According to DFT (r2SCAN), ErCoIn5 (space group P4/mmm) (remark: 4f levels left out) has a computed band gap of 0.00 eV.
At the DFT (r2SCAN) level, TiGeSi (space group #15) shows a computed band gap of 0.00 eV.
According to DFT (r2SCAN), Sr₂Ga₂O₅ (space group #61) has a computed band gap of 3.75 eV.
At the hybrid DFT (HSE06) level, orthorhombic CaTiO3 (space group Pnma) shows a computed band gap of 3.92 eV. When it is measured, the band gap is 3.4 eV (ceramic, approximate).
According to hybrid DFT (HSE06), La₂CuFeO₆ (space group #14) has a computed band gap of 1.15 eV.
According to hybrid DFT (HSE06), HgZnSeS (space group #160) has a computed band gap of 1.23 eV.
At the hybrid DFT (HSE06) level, SrGeSe2 (space group Cc) shows a computed band gap of 2.09 eV.
According to an optimally tuned hybrid with spin-orbit coupling, Ag₂CdSiS₄ (space group #7) has a computed band gap of 3.08 eV. When Ag2CdSiS4 (Pmn21) is measured, the band gap is 2.56 eV (powder, diffuse reflectance).
At the G0W0 with spin-orbit coupling level, stibnite antimony sulfide (space group #62) shows a computed band gap of 1.86 eV. In the lab, it shows a band gap of 1.62 eV.
According to GW (G0W0@r2SCAN), CdAu₂SiSeS₃ (space group #8) has a computed band gap of 1.77 eV.
According to hybrid DFT (HSE06), Ag₂SnTeS₂ (space group #36) has a computed band gap of 1.10 eV.
At the hybrid DFT (HSE06) level, Al₂V₄O₉ (space group #165) shows a computed band gap of 2.38 eV.
According to DFT (r2SCAN), YFe₂Al (space group #51) has a computed band gap of 0.00 eV.
According to hybrid DFT (HSE06), Na₂Sn₂O₃ (space group #199) has a computed band gap of 0.53 eV.
At the DFT (r2SCAN) level, cubic double perovskite Sr₂AlSbO₆ shows a computed band gap of 3.14 eV.
According to DFT (r2SCAN), Fe₅Ga₂B₂ (space group #64) has a computed band gap of 0.00 eV.
According to DFT (r2SCAN), MgMnCo₄ (space group #216) has a computed band gap of 0.00 eV.
At the DFT (r2SCAN) level, copper selenophosphate (space group #31) shows a computed band gap of 0.34 eV. In experiments on Cu3PSe4 (Pmn21), the band gap is 1.4 eV (powder, 295 K, diffuse reflectance).
At the hybrid DFT (HSE06) level, K2BiF5 (space group Pnma) shows a computed band gap of 6.13 eV.
According to DFT (r2SCAN), BaSr₂O₃ (space group #164) has a computed band gap of 3.18 eV.
According to hybrid DFT (HSE06), NaSi2N3 (space group Cmc21) has a computed band gap of 5.76 eV.
According to GW (G0W0@HSE06), Zn2SeS (space group R3m) has a computed band gap of 3.29 eV.
According to hybrid DFT (HSE06), spinel ZnCr₂Se₄ has a computed band gap of 1.17 eV. Experimentally, ZnCr2Se4 (Fd-3m) has an optical gap of 1.28 eV (spinel, absorption edge).
At the hybrid DFT (HSE06) level, rhombohedral germanium selenide shows a computed band gap of 0.65 eV. In experiments on GeSe (orthorhombic, Pnma), the band gap is 1.14 eV (single crystal).